1. intermetallic HfTiAg (space group I4mm, tetragonal), -0.5% (100) biaxial strain: PBEsol computed band gap 0.00 eV
2. tetragonal BaTiO3, under 5 GPa: PET-OMat-S (machine-learned potential) lowest Γ-point phonon frequency excluding acoustic modes (imaginary reported as negative) -126.8 1/cm
3. Zn2SnSiO6 (space group R3, rhombohedral), +2% (0001) biaxial strain: optB88-vdW electron band mass 0.23 m_e
4. HfMoN2 (space group P-3m1), +2% biaxial strain in the (0001) plane: LDA computed band gap 0.00 eV
5. MnFeCo (space group I4mm), -1% uniaxial strain along [100]: MEAM (force field) strain energy 0.166 meV atom⁻¹, uniaxial stress (+ tensile, − compressive) -0.444 GPa
6. MgCdZn2O4 (magnesium cadmium zinc oxide) (space group P4mm, tetragonal): rev-vdW-DF2 formation energy from the elements -1.38 eV/atom
7. B19 MoIr (space group Pmma): PBEsol cell parameter a 4.412 Å, unit-cell edge length b 2.747 Å, lattice constant c 4.799 Å, theoretical density 16.46 g cm⁻³, mean nearest-neighbour distance 2.702 Å; vs lab value: a = 4.429, b = 2.752, c = 4.804 Å (polycrystal, X-ray powder diffraction, on the paper's own axes)
8. Cs2RbV2F9 (cesium rubidium vanadium fluoride) (space group P6_3/mmc, hexagonal): PBE+U cell parameter a 6.338 Å, lattice constant c 15.51 Å
9. Se (space group P3_121, trigonal): RPBE+D3 (remark: doubtful: it relaxed to a cell whose proportions differ from the given one's by over 8%) bulk modulus B 15 GPa; vs lab value: Se (hexagonal, P3121): bulk modulus 7.9 GPa (piston displacement)
10. NbMo3S8 (space group Pmm2), -1.2% biaxial strain in the (010) plane: r²SCAN+D3(BJ) cell parameter a 3.176 Å, unit-cell edge length b 12.21 Å, lattice constant c 5.504 Å, theoretical density 4.956 g cm⁻³, mean nearest-neighbour distance 2.402 Å, shortest S–neighbor distance in the first coordination shell 2.399 Å
11. WMoS2Se2, two-dimensional (2D) nanosheet, in-plane εxx = εyy = +3.2%: r²SCAN+rVV10 (remark: doubtful) VBM depth below vacuum 5.46 eV
12. As4P3I3, sheet: PBE (remark: doubtful) electron affinity (EA) 4.95 eV